Calculated properties

We ran PET-OMat-S (machine-learned potential) on Ni3S4 (Fd-3m) (-1.5% uniaxial strain along [111]) and found that its energy relative to the unstrained cell is 0.802 meV/atom and its uniaxial stress, positive in tension is -1.722 GPa. We ran DFT-PBEsol on trigonal Al1 As2 Ga1 (P3m1, #156) and found that its volume is 22.8 Å³/atom. When Li2RhPtGa4 (R-3m) is calculated with optB88-vdW, the density of states within about 0.2 eV of the Fermi level is 0.316 states/eV per atom. When cubic F1 Tl1 (Pm-3m, #221) is calculated with DFT-PBEsol, the electron effective mass is 0.20 m_e. When orthorhombic Ca2Si (Pnma, #62) (sheared by +3.6% between the [100] and [010] axes) is calculated with DFT-PBEsol (remark: doubtful: the gap is so narrow that the bands may be crossed or inverted), the calculated band gap is 0.14 eV. When unstrained Ca2Si (Pnma) is measured, the band gap is 0.9 eV (298 K, from conductivity slope or optical absorption edge, not stated which). When Mn5CoO8 (C2/m) is calculated with DFT-r2SCAN, the largest spin moment on one atom is 4.460 μB. When cubic BN ((001) in-plane biaxial strain of -1%) is calculated with GW (G0W0@PBE), the calculated smallest direct gap is 10.98 eV. In experiments on BN (hexagonal (layered), P63/mmc), the smallest direct gap is 6.42 eV (film, 300 K, photocurrent excitation spectroscopy). We ran GFN1-xTB (tight binding) on trigonal Mo2 Nb1 S8 Ti1 (P3m1, #156) (-1% axial strain in the [1-100] direction) and found that its volume is 17.1 Å³/atom. We ran mBJ on AlB7N8 (Cm) and found that its electron effective mass is 1.66 m_e. We ran SevenNet-l3i5 (machine-learned potential) on Hf2PdH2 (I4/mmm) (+3% biaxial strain in the (001) plane) and found that its volume is 12.8 Å³/atom. When Ge3Si3N8 (C2) is calculated with HSE06@PBE, the calculated smallest direct gap is 4.651 eV. When hexagonal Mo1 Se4 Ta1 (P-6m2, #187) (-0.8% axial strain in the [11-20] direction) is calculated with rev-vdW-DF2, the density of states within about 0.2 eV of the Fermi level is 0.436 states/eV per atom. When cubic Na1 Os1 S6 Sr2 (Fm-3m, #225) (at p = 6 GPa) is calculated with MACE-MPA-0 (machine-learned potential), the volume is 21.5 Å³/atom. When BaPbAsI (Pmm2) is calculated with AM05 (remark: doubtful: it relaxed to a cell whose proportions differ from the given one's by over 8%; without LO-TO splitting), the highest zone-center phonon is 170 cm-1. When InGaAl2Sb4 (Pm) is calculated with DFT-PBEsol, the shortest distance from Al to its first shell of neighbours is 2.656 Å and the longest distance from Al to its first shell of neighbours is 2.703 Å. We ran DFT-PBEsol on tetragonal La1 Sc1 (P4/mmm, #123) ((001) in-plane biaxial strain of +1%) and found that its lowest optical phonon at the zone centre (negative if imaginary) is 159.5 cm⁻¹. We ran GW (G0W0@PBE) on hexagonal Ag1 Cl1 (P6_3mc, #186) and found that its calculated smallest direct gap is 2.518 eV. When Ag1 Cl1 (Fm-3m) is measured, the smallest direct gap is 5.1 eV (roughly, at an unstated temperature, from the absorption edge). We ran SevenNet-l3i5 (machine-learned potential) on tetragonal Fe1 Pt3 (P4/mmm, #123) ((001) in-plane biaxial strain of +1%) and found that its volume is 14.9 Å³/atom. Experiment gives unstrained Fe1 Pt3 (Pm-3m) a volume of 14.42 Å³/atom (diffraction). When HfPdNi2Ge2 (P4mm) (+2.4% shear strain between [100] and [001]) is calculated with DFT-PBEsol, the calculated band gap is 0.00 eV. We ran DFT-PBEsol on cubic Ni3 Y1 (Pm-3m, #221) and found that its density of states within about 0.2 eV of the Fermi level is 1.070 states/eV per atom, its mean Fermi velocity is 2.101 10⁵ m/s, its spin polarisation near the Fermi level is -25.72 %, its shear modulus (Hill average) is 59.27 GPa, its Young's modulus (Hill average) is 155.2 GPa and its elastic constant C11 is 195.0 GPa. We ran GFN1-xTB (tight binding) on orthorhombic Al3 As1 Ga3 P5 (Pmm2, #25) (-0.5% axial strain in the [100] direction) and found that its energy relative to the unstrained cell is 0.158 meV/atom and its uniaxial stress, positive in tension is -0.463 GPa. We ran GW (G0W0@PBE) on cubic perovskite PbSnO3 and found that its calculated band gap is 2.74 eV. In the lab, PbSnO3 (Fd-3m) shows a band gap of 2.8 eV (powder, UV-vis diffuse reflectance). When rhombohedral Pb4 Se5 Sn1 (R-3m, #166) ((0001) in-plane biaxial strain of -1%) is calculated with PET-OMAD-S (machine-learned potential), the volume is 27.8 Å³/atom. When triclinic Ge1 N16 Si11 (P1, #1) (ε = +2% along [001], all other strain components zero) is calculated with DFT-r2SCAN, the energy relative to the unstrained cell is 5.228 meV/atom and the uniaxial stress, positive in tension is 8.346 GPa. When tetragonal O4 Si1 Ti1 (I-4, #82) is calculated with PW91, the lowest optical phonon at the zone centre (negative if imaginary) is 41.59 cm⁻¹. When hexagonal Nb4 P5 Ta1 (P-6m2, #187) is calculated with PET-OMat-S (machine-learned potential), the bulk modulus is 187 GPa. We ran DFT-PBEsol on gamma-SnF2 (P4_12_12, #92) and found that its lowest optical phonon at the zone centre (negative if imaginary) is 38.68 cm⁻¹, its mean electronic relative permittivity is 3.673, its long-wavelength refractive index (mean over directions) is 1.917 and its birefringence (extraordinary less ordinary index) is 0.004. We ran DFT (LDA) on tetragonal Pb1 Sn4 Te5 (I4/mmm, #139) ((100) in-plane biaxial strain of +3%, no out-of-plane cell relaxation) and found that its energy relative to the unstrained cell is 19.83 meV/atom and its mean in-plane stress, positive in tension is 3.150 GPa. We ran RPBE on a sheet of In2Ga2SSe3 (remark: doubtful) and found that its hole mass (harmonic mean over directions) is 2.663 m_e. When Cd1 Te1 is calculated with Stillinger-Weber (force field), the volume is 34.4 Å³/atom. Measurements on Cd1 Te1 (F-43m) find a volume of 34.01 Å³/atom (diffraction). We ran DFT-PBEsol on an atomically thin sheet of Hf1 S2 Se6 Sn3 (biaxial strain ε∥ = -0.75%) and found that its mean distance to the nearest neighbour is 2.634 Å, its height between the outermost atoms is 3.251 Å, its shortest distance from Sn to its first shell of neighbours is 2.605 Å and its longest distance from Sn to its first shell of neighbours is 2.702 Å. We ran DFT-PBEsol on trigonal Au3 Cu5 Sb8 (P-3m1, #164) and found that its density is 9.558 g/cm³, its mean distance to the nearest neighbour is 2.661 Å, its lattice constant a is 4.254 Å, its lattice constant c is 20.87 Å and its mean distance from the Sb site to its 6 nearest neighbours is 2.783 Å.